Computed values

| compound | symmetry | system | functional | remark | result | measured |
|---|---|---|---|---|---|---|
| RbKCdO₂ | #107 | (001)-plane biaxial strain: +3% | HSE06 hybrid DFT | - | calculated direct band gap 2.992 eV; median photon energy hν for optical transitions 7.806 eV; strain energy 4.767 meV per atom; average in-plane stress (tensile positive) 1.054 GPa | - |
| La₂RhPdB₂N₂ | #115 | - | r2SCAN meta-GGA | - | average volume per atom 14.2 Å^3/atom | - |
| ZrNb2Si3Ge3 | C2 | - | SevenNet-l3i5 (machine-learned potential) | - | bulk modulus B_0 127 GPa | - |
| Na₂TlNbO₄ | #121 | (110)-plane biaxial strain: -1% | DFT-LDA | - | electron effective mass m* 0.62 m₀ | - |
| delafossite copper(I) ferrite | - | - | HSE06 hybrid DFT | - | magnetization M 1.25 μB/atom | saturation moment per atom 1.25 μB (delafossite, rhombohedral, powder, in a saturating field, 8 K, pulsed-field magnetization) |
| Zr₃O | #167 | - | r2SCAN meta-GGA | - | cell length a 5.657 Å; cell length c 15.58 Å; ρ 6.684 g cm⁻³; average distance from each atom to its closest neighbor 2.270 Å; d_min(Zr–first shell) 2.270 Å; maximum first-shell bond length around zirconium 2.270 Å | a = 5.63, c = 15.592 Å (diffraction) |
| TiNbCo₅Pt | #25 | - | mBEEF | - | formation energy from the elements -0.31 eV per atom | - |
| Ta₄Ni | #87 | - | DFT (PBEsol) | - | average volume per atom 16.4 Å^3/atom | - |
| Cs₂ZnSi | #63 | (001)-plane biaxial strain: -2% | DFT (PBEsol) | - | directionally averaged hole effective mass (harmonic mean) 0.411 m₀; strain energy 2.630 meV per atom; average in-plane stress (tensile positive) -0.612 GPa | - |
| BaOsGeO₆ | #163 | - | r2SCAN meta-GGA | - | energy relative to the P312 ordering -0.486 meV per atom | - |
| Tl2BaPtO4 | I-4m2 | - | r2SCAN meta-GGA | - | ρ 9.443 g cm⁻³; average distance from each atom to its closest neighbor 2.255 Å; cell length a 6.406 Å; cell length c 6.901 Å; d_avg (Tl site to first-shell neighbours) 2.771 Å | - |
| Mn₃Fe₆Co₂Ni₄ | #2 | - | r2SCAN meta-GGA | - | average DOS within approximately ±0.4 eV of the Fermi level 0.790 states/eV per atom; near-E_F spin polarization -55.49 %; largest atomic spin magnetic moment 3.401 μ_B | - |
| La2Au3Sn6 | I4mm | - | PET-OMat-S (machine-learned potential) | - | formation energy from the elements -0.53 eV per atom | - |
| strontium titanium trioxide | #87 | (001)-plane biaxial strain: -1% | DFT (PBEsol) | - | calculated E_gap 2.89 eV | SrTiO3 (perovskite): band gap 3.2 eV (n-type anode, band-gap light photon energy) |
| SrBi2O6 | P-31m | - | r2SCAN meta-GGA | - | average volume per atom 16.1 Å^3/atom | volume 15.77 Å³/atom (diffraction) |
| kyanite (Al₂SiO₅) | - | - | r2SCAN meta-GGA | - | electron effective mass m* 0.42 m₀ | - |
| BiZnSbO | #129 | - | MACE-MPA-0 (machine-learned potential) | - | average volume per atom 20.4 Å^3/atom | - |
| LiSc₂BiO₆ | #146 | (0001)-plane biaxial strain: -2.25% | HSE06+BSE | - | lowest direct exciton binding energy 0.859 eV; spectral position of the lowest-energy bright exciton 3.296 eV; index of refraction at 589 nm (excitons included) 2.223 | - |
| xenon | #229 | shear strain of +2.4% between the [001] and [110] directions | DFT-LDA | - | electron effective mass m* 0.33 m₀ | - |
| Sr2WTiO6 | C2/m | -2.4% uniaxial strain along [100], other dimensions held | HSE06 hybrid DFT | - | average DOS within approximately ±0.2 eV of the Fermi level 0.235 states/eV per atom; strain energy 7.385 meV per atom; longitudinal stress in uniaxial tension (+) or compression (−) -8.373 GPa | - |
| cristobalite-type germanium(IV) oxide | #92 | -2.4% axial strain in the [110] direction | B3PW91 | - | calculated E_gap 5.57 eV | unstrained GeO2 (amorphous): optical gap 5.6 eV (absorption edge, fused glass) |
| WMn₂GaB₄ | #47 | - | PET-OMat-S (machine-learned potential) | without LO-TO splitting | highest-frequency Γ mode without LO–TO splitting 871 cm^-1 | - |
| HfTaZr₂Ge₂ | #99 | - | LAK | - | average volume per atom 19.6 Å^3/atom | - |
| Zr₃GaN | #63 | +2% axial strain in the [001] direction | r2SCAN meta-GGA | - | average DOS within approximately ±0.2 eV of the Fermi level 0.521 states/eV per atom; strain energy 4.853 meV per atom; longitudinal stress in uniaxial tension (+) or compression (−) 4.500 GPa | - |